Calculated properties

DFT-r2SCAN run on O5 V2 (P-1, no. 2) finished: volume = 13 Å³/atom [measured: O5 V2 (Pmmn): volume 12.91 Å³/atom (diffraction)]
WC run on Al1 Ga1 Na2 Se4 (I-42m, no. 121) finished: volume = 23 Å³/atom